Calculated properties

Fe2PtNi (space group Pmmm), on the lattice of Ru2PtNi
functional: LDA
magnetic moment per atom: 1.61 μ_B/atom

Cu3TaSe2S2 (space group Cmm2, no. 35), (001) biaxial strain, ε = +2%
functional: PET-MAD-S 1.6 (machine-learned potential)
strain energy per atom: 4.862 meV atom⁻¹
direction-averaged in-plane stress σ_ip (positive for tension): 1.738 GPa

barium zinc fluoride (space group Cmc21, no. 36)
functional: PBE
theoretical density: 4.930 g cm⁻³
mean distance to the closest neighbouring atom: 2.143 angstrom
cell parameter a: 4.228 angstrom
b lattice parameter: 14.93 angstrom
cell parameter along the c axis: 5.949 angstrom
mean Zn-site bond distance (CN = 6): 2.076 angstrom
observed: a = 4.191, b = 14.528, c = 5.837 Å (100 K, diffraction, on the paper's own axes)

TiReS4 (space group P-6m2, no. 187), pressure: 6 GPa
functional: rev-vdW-DF2
density of states within about 0.2 eV of the Fermi energy: 0.877 states/eV per atom